Simulation summary

compound; symmetry; system; method; remark; result; experimental value
CaZn2TeO6; R3; substitutional S on the O site (site 1 of 2), 1 out of 24; HSE06; -; "calculated widest gap near the Fermi level 3.352 eV; calculated gap between filled and empty levels 3.352 eV"; -
fergusonite YTaO4; C2/c; substitutional vanadium on the Ta site, 1 out of 4; r²SCANh; -; "calculated widest gap near the Fermi level 4.047 eV; calculated gap between filled and empty levels 4.047 eV"; undoped YTaO4 (C2/c): optical gap = 5.0 eV (single crystal, absorption edge from Tauc plots of polarized transmittance)
Al6PAsSb4; P1; substitutional Se on the P site, 1 out of 4; HSE06; doubtful: the k-mesh, or the interpolation on it, may be too coarse; calculated widest gap near the Fermi level 1.320 eV; -
Mg2CdO3; Cc; neutral Mg vacancy (site 2 of 2), 36-atom supercell; MS1; -; "calculated widest gap near the Fermi level 1.427 eV; calculated gap between filled and empty levels 0.041 eV"; -
clinoenstatite-type MgGeO3; -; -; SG4; -; "calculated widest gap near the Fermi level 2.617 eV; calculated gap between filled and empty levels 2.617 eV"; MgGeO3 (Pbca): optical gap = 5.68 eV (polycrystal, 295 K, diffuse reflectance)
double perovskite Sr2AlNbO6; -; substitutional Hg on the Al site, 1 out of 4; DD-RSH-CAM; doubtful; "calculated widest gap near the Fermi level 2.889 eV; net spin moment of the cell 1 μB; largest spin moment on one atom 0.263 μB"; -
Ca3NbN3; Cmcm; substitutional C on the N site (6-fold site), 1 out of 12; HSE06; doubtful: the cells may be in different spin or electronic states, so their differences needn't come from the stated change; calculated widest gap near the Fermi level 0.265 eV; -
Al3NPAs; P1; Sb substituting for P (site 2 of 2), 1 in 8; HISS; doubtful: the cell isn't fully relaxed; "calculated widest gap near the Fermi level 0.474 eV; calculated gap between filled and empty levels 0.474 eV"; -
orthorhombic CaZrO3; Pnma; substitutional Gd on the Ca site, 1 out of 8; HSE06; -; "calculated widest gap near the Fermi level 5.457 eV; calculated gap between filled and empty levels 0.000 eV"; -
CaSiN2; Pna2_1; substitutional Ge on the N site (site 2 of 2), 1 out of 16; HSE06; -; "calculated widest gap near the Fermi level 1.511 eV; calculated gap between filled and empty levels 1.420 eV; net spin moment of the cell 1 μB; largest spin moment on one atom 0.263 μB"; undoped CaSiN2 (orthorhombic, Pbca): optical gap = 4.16 eV (approximate value, diffuse reflection spectrum)
Mg2Nb2O7; P-1; -; DD-RSH-CAM; -; "calculated widest gap near the Fermi level 6.813 eV; calculated gap between filled and empty levels 6.813 eV"; -
wolframite-type ScTaO4; -; substitutional Pt on the Sc site, 1 out of 4; DD-PBE0; -; "calculated widest gap near the Fermi level 1.830 eV; calculated gap between filled and empty levels 1.830 eV; net spin moment of the cell 1 μB; largest spin moment on one atom 0.587 μB"; -
CuBSSe; Cc; Sb substituting for S, 1 in 10; vdW-DF2; -; "calculated widest gap near the Fermi level 1.420 eV; calculated gap between filled and empty levels 0.000 eV"; -
InAl5As6; R3; -; HSE06; -; "calculated widest gap near the Fermi level 2.268 eV; calculated gap between filled and empty levels 2.268 eV"; -
MnCN2; R-3m; -; PBEsol; -; "calculated widest gap near the Fermi level 0.655 eV; calculated gap between filled and empty levels 0.655 eV"; band gap = 3.4 eV (powder, 295 K, N K-edge X-ray emission and absorption)
La2S3; C2/m; substitutional Bi on the S site (site 2 of 2), 5.56% Bi doping; DD-r²SCANH; -; "calculated widest gap near the Fermi level 1.610 eV; calculated gap between filled and empty levels 1.610 eV; net spin moment of the cell 1 μB; largest spin moment on one atom 0.540 μB"; undoped La2S3 (phase not stated): band gap = 3.0 eV
InGaAlAs3; C2; neutral In-on-Ga antisite (site 1 of 2), 36-atom supercell; r²SCAN+D3(BJ); -; "calculated widest gap near the Fermi level 1.156 eV; calculated gap between filled and empty levels 1.156 eV"; -
2H-CuAlO2; -; -; LDA; -; "calculated widest gap near the Fermi level 2.020 eV; calculated gap between filled and empty levels 2.020 eV"; -
In4AlP3Sb2; I-4m2; substitutional Ti on the In site (next to 4 P), 1 out of 12; DD-RSH-CAM; -; "calculated widest gap near the Fermi level 1.066 eV; calculated gap between filled and empty levels 1.066 eV; net spin moment of the cell 1 μB; largest spin moment on one atom 0.881 μB"; -
AuCoO2; P63/mmc; -; HSE06; -; "calculated widest gap near the Fermi level 1.507 eV; calculated gap between filled and empty levels 1.507 eV"; -
Ga4As3Sb; I-42m; -; HSE06; -; "calculated widest gap near the Fermi level 1.017 eV; calculated gap between filled and empty levels 1.017 eV"; GaAs0.75Sb0.25 (alloy, F-43m): band gap = 1.08 eV (film, 300 K, photoemission)
InGa6As7; I-4m2; substitutional Ge on the As site (site 4 of 4), 1 out of 35; HSE06; -; "calculated widest gap near the Fermi level 0.890 eV; calculated gap between filled and empty levels 0.000 eV"; -
NaCaYF6; P3; neutral F vacancy (next to 2 Ca, 8 F, 1 Na and 1 Y), 27-atom supercell; HSE06; -; "calculated widest gap near the Fermi level 6.666 eV; calculated gap between filled and empty levels 1.618 eV; net spin moment of the cell 1 μB; largest spin moment on one atom 0.203 μB"; -
AsS2; P21; Ga substituting for As (site 3 of 4), 1 in 8; HSE06+D3; -; "calculated widest gap near the Fermi level 2.418 eV; calculated gap between filled and empty levels 2.418 eV"; -